DFT results

MgZrN2 (R-3m, rhombohedral), -3% (0001) biaxial strain, out-of-plane dimension fixed; r²SCAN; average nearest-neighbor distance 2.198 angstrom; minimum first-shell distance around Zr 2.188 angstrom; longest Zr bond length in the first coordination shell 2.188 angstrom
CrFe4Co (F-43m, cubic); HSEsol; calculated electronic band gap 0.0 eV
GaAl2As2Sb (Imm2), +3.6% biaxial strain in the (010) plane, other dimensions held; GGA-PBEsol; strain energy E_s 28.67 meV per atom; average of the two in-plane principal stresses (tension taken as positive) 4.826 GPa
InGa3Al2Sb6 (Cm); HSE (remark: without LO-TO splitting); ω_max(Γ) 321 1/cm
Li2BaSrSb2 (P-4m2, tetragonal); HSE; formation enthalpy -0.9 eV per atom
NbRu3Si4 (R3, rhombohedral), fixed NbCo3Si4 cell; DFT-LDA; average DOS within approximately ±0.2 eV of the Fermi level 0.490 states/eV per atom
RbCu2VS4 (Ama2, orthorhombic), +6.75% shear deformation between [100] and [010]; HISS; calculated electronic band gap 2.6 eV; vs expt.: unstrained RbCu2VS4 (Ama2): band gap 1.45 eV (optical measurement)
Li2MgHfSe4 (P2/m, monoclinic); r²SCAN; atomic volume 20 Å3/atom
Cd3MgSeTe3 (R3m, rhombohedral); GGA-PBEsol; formation enthalpy -0.5 eV per atom
Cu4TiSe4 (I-42m, tetragonal); r²SCAN; m_e* 0.88 m_e
SrCaCdAsSb (Cmc2_1, orthorhombic); r²SCAN; formation enthalpy -1.1 eV per atom
RuSn (P6_3/mmc, hexagonal); SCAN; atomic volume 19 Å3/atom
3R-gallium selenide, uniaxially strained by +1.6% along [11-20]; HSE06+D3; calculated E_g (direct) 1.752 eV; strain energy E_s 1.597 meV per atom; stress along the uniaxial loading direction (positive for tension) 1.385 GPa; vs expt.: unstrained GaSe (R3m): band gap 2.0 eV
β-Al2TiO5 (Cmcm), +2.4% uniaxial strain along [010]; rigid-ion Morse (force field) (remark: doubtful: it relaxed to a cell whose proportions differ from the given one's by over 8%); atomic volume 10 Å3/atom
ordered Ga0.25Al0.75N (Amm2, orthorhombic), -1.5% (001) biaxial strain, out-of-plane dimension fixed; PET-OMAD-S (machine-learned potential); strain energy E_s 6.624 meV per atom; average of the two in-plane principal stresses (tension taken as positive) -6.814 GPa
MgSc2Co2 (Immm, orthorhombic), under an applied pressure of 1.5 GPa; PET-OMat-S (machine-learned potential) (remark: without LO-TO splitting); ω_max(Γ) 333 1/cm
CsRbLi2I4 (Imm2, orthorhombic), ε_biax = -2% in the (100) plane; GGA-PBEsol; lowest zone-centre optic mode frequency (negative when imaginary) 11.41 1/cm; ε_∞ (isotropic average) 3.267; direction-averaged n(0) 1.808
Ti3AlCN (P-3m1, trigonal); SCAN+rVV10 (remark: doubtful: it includes the strain energy of another functional's geometry); formation enthalpy -1.2 eV per atom
Ga4AlAs3Sb2 (R3m, rhombohedral), ε_biax = -2.4% in the (10-10) plane; HISS; calculated electronic band gap 0.7 eV
CaMgS2 (P4/mmm), +3.6% biaxial strain in the (001) plane, other dimensions held; DFT-LDA; strain energy E_s 25.20 meV per atom; average of the two in-plane principal stresses (tension taken as positive) 5.417 GPa
W2C (R-3m); r2SCAN+rVV10; atomic volume 12 Å3/atom
CuGeSb (P2_13, cubic); optB88-vdW (remark: doubtful); average DOS within approximately ±0.4 eV of the Fermi level 0.445 states/eV per atom
LaPt2Au (P4/mmm, tetragonal); PET-OMAD-S (machine-learned potential); G_VRH 26.56 GPa; Hill-averaged Young's modulus 74.88 GPa; second-order elastic constant C11 163.1 GPa; second-order elastic constant C12 120.2 GPa; second-order elastic constant C13 127.6 GPa; second-order elastic constant C33 166.2 GPa
Sc2InAl3N6 (P-3m1, trigonal), +1.6% (0001) biaxial strain, out-of-plane dimension fixed; r²SCAN; average nearest-neighbor distance 2.147 angstrom; minimum first-shell distance around Sc 2.229 angstrom; longest Sc bond length in the first coordination shell 2.230 angstrom